Calculated properties

* C2H6Zn (P2_1/c), 2 GPa: r²SCAN+D3(BJ) average electron effective mass 1.74 m_0
* Ti3NiS6 (R-3): MACE-MPA-0 (machine-learned potential) atomic volume 17.1 A^3/atom [observed: volume 16.95 Å³/atom (diffraction)]